First-principles data

[r2SCAN meta-GGA] rhombohedral AlCsHSb (space group R3m) (remark: doubtful): hole effective mass (harmonic mean over directions) = 0.286 m_0
[HSE06 hybrid DFT] tetragonal Ag₂AuNb (space group I4/mmm): N(E) within ~0.2 eV of E_F = 0.403 states/eV per atom, mean Fermi velocity ⟨v_F⟩ = 4.526 10⁵ m/s
[PET-MAD-S 1.6 (machine-learned potential)] rhombohedral BeS₃TeZn₃ (space group R3m): V/N = 20.2 Å^3/atom
[HSE06 hybrid DFT] monoclinic Ca₃N₄SeSr₅ (space group Cm): calculated energy band gap = 0.69 eV
[DFT (PBEsol)] tetragonal AuNbTa (space group P4/nmm), on the lattice of TaNbPd: out-of-plane (c-axis) ρλ product = 12.14 10⁻¹⁶ Ω m²
[HSE06 hybrid DFT] cubic Fe₄NbPd (space group F4̄3m): V/N = 13.8 Å^3/atom
[r2SCAN meta-GGA] Sr3In (space group P4/mmm): ρ(300 K) = 32.5 μΩ cm
[vdW-DF-cx] Ti3Te5Se (space group R3): formation energy per atom = -0.80 eV per atom
[WC] cubic GaIrSrTi (space group F4̄3m): calculated lowest direct band-gap energy E_dir = 0.792 eV
[DFT (PBEsol)] elpasolite-type F₆GaK₂Na: static ε_r = 9.0
[WC] tetragonal NbPtRu₂ (space group P4/mmm), +2.25% shear strain between [100] and [001]: N(E) within ~0.2 eV of E_F = 0.774 states/eV per atom, mean Fermi velocity ⟨v_F⟩ = 4.587 10⁵ m/s, strain energy = 5.117 meV atom⁻¹, shearing stress = 4.974 GPa
[r2SCAN meta-GGA] monoclinic Al₄GaInPd₄ (space group C2/m), at 3 GPa: V/N = 16.4 Å^3/atom
[TPSSh] monoclinic H₄La₄S₂SeTe (space group C2/m), +0.8% biaxial strain in the (001) plane: calculated lowest direct band-gap energy E_dir = 2.693 eV
[HSE06 hybrid DFT] cubic CuPtTaZn (space group F4̄3m): formation energy per atom = -0.41 eV per atom
[DFT (PBEsol)] cubic Pb₇Si (space group P4̄3m): formation energy per atom = 0.37 eV per atom
[DFT (PBEsol)] monoclinic NiO₄S₂Ta₂ (space group Cm) (remark: doubtful): V/N = 14.2 Å^3/atom
[r2SCAN+SOC] trigonal Ag₂CuPt₃ (space group P3̄m1), +2% uniaxial strain along [11-20], other dimensions held: N(E) within ~0.2 eV of E_F = 0.423 states/eV per atom
[G0W0+BSE] trigonal AlInN₃Sc (space group P3m1), -1% biaxial strain in the (0001) plane: BSE refractive index at 589 nm = 2.840
[r2SCAN meta-GGA] tetragonal AlCu₂O₂ScTe₂ (space group P4mm) (remark: without LO-TO splitting): highest optical phonon frequency at Γ = 569 cm-1
[r2SCAN+D3(BJ)] α-CO (remark: doubtful: two programs disagree under rVV10): minimum optical phonon frequency ω_min at the Γ point (imaginary modes negative) = 40.26 cm-1
[PBEsol+DMFT] rhombohedral NiPt (space group R3̄m), +1% biaxial strain in the (11-20) plane: largest paramagnetic-state d-shell local moment at long times = 0.545 μB, largest equal-time local magnetic moment of any d shell = 1.059 μB, quasiparticle mass enhancement = 2.429
[DFT (PBEsol)] orthorhombic LaReSi₂ (space group Cmcm): minimum optical phonon frequency ω_min at the Γ point (imaginary modes negative) = 72.16 cm-1
[optB88-vdW] ScZrCu6 (space group P4/mmm): N(E) within ~0.2 eV of E_F = 0.915 states/eV per atom
[r2SCAN meta-GGA] rhombohedral BaO₃Ti (remark: without LO-TO splitting): highest optical phonon frequency at Γ = 543 cm-1; vs experimental value: highest zone-centre phonon 522 cm⁻¹ (single crystal, Raman scattering)